First-principles data

Experiment gives CdAs2 (I4122) an electronic permittivity of 10 (high-frequency reflectivity) and a size of the birefringence of 0.3 (at 10000 nm, optically positive, infrared dispersion of the refractive indices).
Q: What does r2SCAN and r2SCAN+rVV10 give for CdAs₂ (I4₁22)?
A: The electronic permittivity is 12.5, the ionic permittivity is 5.26, the refractive index is 3.53, the birefringence is 0.322, the reflectance below the gap is 0.312 and the electronic polarisability is 14.1 Å³ per formula unit.

Task: estimate the HSE06 result for VO(SeO3)·H2O (P-1).
Answer: electronic permittivity 3.38, refractive index 1.84, birefringence 0.170, reflectance below the gap 0.087 and electronic polarisability 10.2 Å³ per formula unit

Task: estimate the HSE06 result for HoCuS₂ (Pnma).
Answer: electronic permittivity 6.37, refractive index 2.52, birefringence 0.133, reflectance below the gap 0.187 and electronic polarisability 12.5 Å³ per formula unit

Task: estimate the PBEsol+U result for Ba₃Fe₂PtO₉ (P6₃mc).
Answer: electronic permittivity 12.5, ionic permittivity 18.2, refractive index 3.54, birefringence 0.560, reflectance below the gap 0.313 and electronic polarisability 36.7 Å³ per formula unit

Q: What does HSE06 give for WOI3 (P42/mnm)?
A: The electronic permittivity is 7.59, the refractive index is 2.75, the birefringence is 0.526, the reflectance below the gap is 0.218 and the electronic polarisability is 25.0 Å³ per formula unit.

Q: What does r2SCAN give for Ba₂(O₂)F₂ (C2/m)?
A: The electronic permittivity is 2.70, the ionic permittivity is 5.85, the refractive index is 1.64, the birefringence is 0.062, the reflectance below the gap is 0.059 and the electronic polarisability is 9.75 Å³ per formula unit.

Q: What does r2SCAN+U and HSE06 give for ZnCoAl₄O₈ (F4̄3m)?
A: The electronic permittivity is 3.23, the ionic permittivity is 5.39, the refractive index is 1.80, the birefringence is 0.000, the reflectance below the gap is 0.081 and the electronic polarisability is 13.5 Å³ per formula unit.

Q: What does r2SCAN give for Rb2LiPO4 (Cmc21)?
A: The electronic permittivity is 2.44, the ionic permittivity is 4.40, the refractive index is 1.56, the birefringence is 0.002, the reflectance below the gap is 0.048 and the electronic polarisability is 9.66 Å³ per formula unit.

Q: What does r2SCAN give for Sr₃Mo₂N₆ (Imm2)?
A: The electronic permittivity is 6.39, the ionic permittivity is 9.93, the refractive index is 2.53, the birefringence is 0.522, the reflectance below the gap is 0.188 and the electronic polarisability is 27.0 Å³ per formula unit.

Task: estimate the r2SCAN+rVV10 and HSE06 result for MnGaAlSe₄ (I4̄).
Answer: electronic permittivity 5.75, ionic permittivity 2.57, refractive index 2.40, birefringence 0.027, reflectance below the gap 0.169 and electronic polarisability 25.3 Å³ per formula unit

Task: estimate the r2SCAN and r2SCAN+rVV10 result for Ba₂SiSe₂S₂ (P2₁/m).
Answer: electronic permittivity 4.81, ionic permittivity 5.72, refractive index 2.19, birefringence 0.050, reflectance below the gap 0.140 and electronic polarisability 26.5 Å³ per formula unit

Task: estimate the HSE06 result for K₂TeOF₄ (Cmcm).
Answer: electronic permittivity 2.25, refractive index 1.50, birefringence 0.039, reflectance below the gap 0.040 and electronic polarisability 9.85 Å³ per formula unit

Task: estimate the HSE06 result for ErCl3 (C2/m).
Answer: electronic permittivity 2.79, refractive index 1.67, birefringence 0.075, reflectance below the gap 0.063 and electronic polarisability 10.3 Å³ per formula unit

Q: What does HSE06 give for Ba₂CrN₃ (P1̄)?
A: The electronic permittivity is 6.00, the refractive index is 2.45, the birefringence is 0.357, the reflectance below the gap is 0.177 and the electronic polarisability is 16.1 Å³ per formula unit.

Q: What does r2SCAN and r2SCAN+rVV10 give for C₁₀H₁₂Nd₂O₁₄ (P1̄)?
A: The electronic permittivity is 2.71, the ionic permittivity is 2.36, the refractive index is 1.65, the birefringence is 0.077, the reflectance below the gap is 0.060 and the electronic polarisability is 32.0 Å³ per formula unit.

Task: estimate the r2SCAN result for Na₃RhH₆ (Pnma).
Answer: electronic permittivity 3.21, ionic permittivity 4.71, refractive index 1.79, birefringence 0.044, reflectance below the gap 0.081 and electronic polarisability 11.6 Å³ per formula unit

Task: estimate the HSE06 result for MgGe(SO₄)₃ (R3c).
Answer: electronic permittivity 2.45, refractive index 1.56, birefringence 0.005, reflectance below the gap 0.048 and electronic polarisability 16.8 Å³ per formula unit

Task: estimate the HSE06 result for ZnInVF₆ (C2).
Answer: electronic permittivity 2.55, refractive index 1.60, birefringence 0.017, reflectance below the gap 0.053 and electronic polarisability 11.9 Å³ per formula unit

Task: estimate the r2SCAN result for La₂NTeF (I4̄m2).
Answer: electronic permittivity 6.96, ionic permittivity 26.5, refractive index 2.64, birefringence 0.134, reflectance below the gap 0.203 and electronic polarisability 18.1 Å³ per formula unit

Task: estimate the HSE06 result for W3Se4S2 (P-6m2).
Answer: electronic permittivity 10.6, refractive index 3.25, birefringence 1.389, reflectance below the gap 0.280 and electronic polarisability 33.3 Å³ per formula unit

Task: estimate the HSE06 result for BaLaCrTiO6 (F-43m).
Answer: electronic permittivity 5.24, refractive index 2.29, birefringence 0.000, reflectance below the gap 0.153 and electronic polarisability 17.1 Å³ per formula unit

Task: estimate the r2SCAN result for Ag2AuGaF6 (C2/m).
Answer: electronic permittivity 3.73, ionic permittivity 3.83, refractive index 1.93, birefringence 0.340, reflectance below the gap 0.101 and electronic polarisability 15.9 Å³ per formula unit

Task: estimate the r2SCAN result for laurionite-type Sr(OH)I.
Answer: electronic permittivity 3.38, ionic permittivity 5.69, refractive index 1.84, birefringence 0.062, reflectance below the gap 0.087 and electronic polarisability 9.44 Å³ per formula unit

When Bi2Ga4O9 (Pbam) is measured, the refractive index is 2.089 (at 580 nm, least principal value, prism method).
Q: What does r2SCAN give for mullite-type Bi₂Ga₄O₉ (remark: has imaginary modes)?
A: The electronic permittivity is 4.30, the refractive index is 2.07, the birefringence is 0.059, the reflectance below the gap is 0.122, the electronic polarisability is 24.4 Å³ per formula unit and the highest polar longitudinal frequency is 876 cm-1.

Q: What does r2SCAN+U and HSE06 give for Ba₃Mn₂PtO₉ (R3̄m)?
A: The electronic permittivity is 5.26, the ionic permittivity is 14.6, the refractive index is 2.29, the birefringence is 0.365, the reflectance below the gap is 0.154 and the electronic polarisability is 28.3 Å³ per formula unit.

Task: estimate the r2SCAN and r2SCAN+rVV10 result for SrIn2Te2Se2 (Cccm).
Answer: electronic permittivity 6.95, ionic permittivity 7.44, refractive index 2.64, birefringence 0.549, reflectance below the gap 0.202 and electronic polarisability 36.3 Å³ per formula unit

Q: What does HSE06 give for Mg3WO6 (P21/c)?
A: The electronic permittivity is 3.91, the refractive index is 1.98, the birefringence is 0.044, the reflectance below the gap is 0.108 and the electronic polarisability is 12.0 Å³ per formula unit.

Task: estimate the r2SCAN result for LaInO₃ (P6₃cm).
Answer: electronic permittivity 4.18, ionic permittivity 10.1, refractive index 2.05, birefringence 0.003, reflectance below the gap 0.118 and electronic polarisability 9.64 Å³ per formula unit

Task: estimate the r2SCAN result for LaZnAsO (R3̄m).
Answer: electronic permittivity 8.45, ionic permittivity 11.7, refractive index 2.91, birefringence 0.189, reflectance below the gap 0.238 and electronic polarisability 13.3 Å³ per formula unit

Q: What does HSE06 give for Ba₃Bi₂O₆ (P1̄)?
A: The electronic permittivity is 3.83, the refractive index is 1.96, the birefringence is 0.066, the reflectance below the gap is 0.105 and the electronic polarisability is 26.8 Å³ per formula unit.

Task: estimate the HSE06 result for AgMoTeO6 (P-31c).
Answer: electronic permittivity 5.09, refractive index 2.26, birefringence 0.492, reflectance below the gap 0.149 and electronic polarisability 16.7 Å³ per formula unit

Task: estimate the r2SCAN+U and HSE06 result for YMnF₅ (C2/c).
Answer: electronic permittivity 2.10, ionic permittivity 6.35, refractive index 1.45, birefringence 0.017, reflectance below the gap 0.034 and electronic polarisability 6.96 Å³ per formula unit